ordered InSe₀.₇₅S₀.₂₅ (space group P-3m1); B3PW91; calculated largest Eg near the Fermi energy: 1.538 eV; calculated energy separation between the highest filled and lowest empty states: 1.538 eV
BeAg₂SiTe₄ (space group I-4); DSH; calculated largest Eg near the Fermi energy: 1.897 eV; calculated energy separation between the highest filled and lowest empty states: 1.897 eV
ordered AlP₀.₇₅As₀.₂₅ (space group Amm2), neutral As vacancy (VAs), 32-atom cell; PBEsol+D3 (remark: doubtful: the moment doesn't fit the electron count, so bands are partly filled on this k-mesh); calculated largest Eg near the Fermi energy: 0.831 eV; calculated energy separation between the highest filled and lowest empty states: 0.000 eV
MgAgSb (space group I-4c2); revM06; calculated largest Eg near the Fermi energy: 1.731 eV; calculated energy separation between the highest filled and lowest empty states: 1.731 eV; vs experiment: band gap 0.16 eV (estimate from experiment)
pyrite-type PdN2 (space group Pa-3); HSE; calculated largest Eg near the Fermi energy: 1.002 eV; calculated energy separation between the highest filled and lowest empty states: 1.002 eV
NbSe2Cl2 (space group P-1), Ti substituting for Nb, 1 in 6; MS0; calculated largest Eg near the Fermi energy: 0.899 eV; calculated energy separation between the highest filled and lowest empty states: 0.899 eV
GaBAs₂ (space group P3m1); HISS+SOC; calculated largest Eg near the Fermi energy: 1.113 eV; calculated energy separation between the highest filled and lowest empty states: 1.113 eV
Sr3As2 (space group C2/m), Se substituting for As, 1 in 14; r²SCAN; calculated largest Eg near the Fermi energy: 0.340 eV; calculated energy separation between the highest filled and lowest empty states: 0.000 eV
MgAl2O4 (space group I41/amd), Cr substituting for Mg, 1 in 4; HLE17 (remark: doubtful); calculated largest Eg near the Fermi energy: 2.767 eV
LaNbO₄ (space group P2₁), neutral La vacancy (VLa), 24-atom cell; HSE; calculated largest Eg near the Fermi energy: 2.165 eV; calculated energy separation between the highest filled and lowest empty states: 2.165 eV; total magnetization of the cell: 3 μB; largest local spin magnetic moment μ_spin: 0.792 μB; vs experiment: LaNbO4 (C2/c): optical gap 4.35 eV (from a fit that allows for excitons, at an unstated temperature, by diffuse reflectance, on a powder)
ordered Hf₀.₅Zr₀.₅S₁.₇₅Se₀.₂₅ (space group P3m1), P-on-S substitution (PS) (site 1 of 7), 1 in 28; DFT-LDA (remark: doubtful); calculated largest Eg near the Fermi energy: 0.258 eV
ZnC₄H₂O₄ (space group C2/c), P-on-C substitution (PC) (next to 1 H), 12.5% P; HSE (remark: doubtful); calculated largest Eg near the Fermi energy: 1.927 eV
ordered Mg₀.₁₂₅Hg₀.₂₅Zn₀.₆₂₅S (space group P3m1), neutral S vacancy (VS) (site 8 of 8), 48-atom cell; GGA-PBEsol; calculated largest Eg near the Fermi energy: 0.815 eV; calculated energy separation between the highest filled and lowest empty states: 0.815 eV
Li₂H₄O₂BrI (space group Pmm2); DD-PBE0; calculated largest Eg near the Fermi energy: 6.202 eV; calculated energy separation between the highest filled and lowest empty states: 6.202 eV
RbHg₂F₅ (space group Immm), neutral interstitial Li atom (Liᵢ), 32-atom cell; HSE; calculated largest Eg near the Fermi energy: 2.883 eV; calculated energy separation between the highest filled and lowest empty states: 0.000 eV
La₂S₂Po (space group P-3m1); PBEsol+D3(BJ); calculated largest Eg near the Fermi energy: 1.466 eV; calculated energy separation between the highest filled and lowest empty states: 1.466 eV